DFT results

YScInN3 (space group P3m1, no. 156) by r2SCAN → enthalpy of formation -1.33 eV per atom
PbSrZr2O6 (space group R3m, no. 160) by SevenNet-0 (machine-learned potential) → enthalpy of formation -2.85 eV per atom
In2Ga2N3Sb (space group P3m1) by PBE (remark: doubtful: it includes the strain energy of another functional's geometry) → enthalpy of formation -0.02 eV per atom
Sm2NiAl6Ge4 (space group R-3m, no. 166) by PBE → enthalpy of formation -0.47 eV per atom
MnRuPtNi9 (space group P4mm, no. 99) by MACE-MPA-0 (machine-learned potential) → enthalpy of formation -0.02 eV per atom
Pb4S2TeSe (space group Pm, no. 6) by LDA (remark: doubtful: it includes the strain energy of another functional's geometry) → enthalpy of formation -0.44 eV per atom
Sr2SBr2 (space group Ibam) by LDA (remark: doubtful: it relaxed to a cell whose proportions differ from the given one's by over 8%) → enthalpy of formation -2.46 eV per atom
TiSi5N8 (space group I-4) by PET-OMat-S (machine-learned potential) → enthalpy of formation -1.06 eV per atom
Sc3AlN4 (space group P2/c, no. 13) by PBEsol → enthalpy of formation -1.84 eV per atom
Cr4CN3 (space group Cmmm) by SevenNet-0 (machine-learned potential) (remark: doubtful: it relaxed to a cell whose proportions differ from the given one's by over 8%) → enthalpy of formation -0.37 eV per atom
GaAlAsSb (space group Pmm2) by PET-OMat-S (machine-learned potential) → enthalpy of formation -0.25 eV per atom
CsCl-type RuAl by PBE → enthalpy of formation -0.64 eV per atom; vs experimental value: formation enthalpy -120 kJ/mol
MgHg5O6 (space group Cm, no. 8) by PBE → enthalpy of formation -0.57 eV per atom
SnMoS3Se (space group P3m1, no. 156) by PBE+D3(BJ) → enthalpy of formation -0.45 eV per atom
BaPbZr2O6 (space group Pmm2) by RPBE (remark: doubtful: it includes the strain energy of another functional's geometry) → enthalpy of formation -2.71 eV per atom
HfNb3S8 (space group Cmmm, no. 65) by PBEsol → enthalpy of formation -1.06 eV per atom
YCu2GaO4 (space group P-3m1, no. 164) by MACE-MPA-0 (machine-learned potential) → enthalpy of formation -1.87 eV per atom
SnGeSi2O8 (space group Pm, no. 6) by LDA (remark: doubtful: it includes the strain energy of another functional's geometry) → enthalpy of formation -2.46 eV per atom
Co2PtNi (space group Pmmm) by SevenNet-0 (machine-learned potential) → enthalpy of formation -0.01 eV per atom
NaBa3Ru2O9 (space group P6_3/mmc, no. 194) by WC (remark: not the ground state; doubtful: it includes the strain energy of another functional's geometry) → enthalpy of formation -2.02 eV per atom
ScTaO4 (space group Cmmm, no. 65) by PBE → enthalpy of formation -3.14 eV per atom
VMo2N3 (space group P6_3/mmc, no. 194) by PBEsol → enthalpy of formation -0.87 eV per atom
Ag2Li2OI2 (space group I4/mmm, no. 139) by SevenNet-0 (machine-learned potential) → enthalpy of formation -0.82 eV per atom
ScZnGe (space group P-62m, no. 189) by PET-OMat-S (machine-learned potential) → enthalpy of formation -0.54 eV per atom
β-Si3N4 by PBE (remark: doubtful) → enthalpy of formation -1.01 eV per atom; vs experimental value: formation enthalpy -828 kJ/mol (powder, 298.15 K, fluorine combustion calorimetry)
LuGaO3 (space group P63/mmc) by PBEsol → enthalpy of formation -2.75 eV per atom
TaMo3C4 (space group Pm-3m, no. 221) by r2SCAN → enthalpy of formation -0.10 eV per atom
InAl2As2Sb (space group Imm2, no. 44) by PBEsol → enthalpy of formation -0.25 eV per atom
BaFe2ZrO6 (space group R3, no. 146) by PBE → enthalpy of formation -2.17 eV per atom
In3P2As (space group C222, no. 21) by PBEsol+D3 → enthalpy of formation -0.20 eV per atom
Sn2SiC2 (space group R3m) by PET-MAD-S 1.6 (machine-learned potential) → enthalpy of formation 1.09 eV per atom
InAuO (space group Cmme, no. 67) by PBE → enthalpy of formation -0.30 eV per atom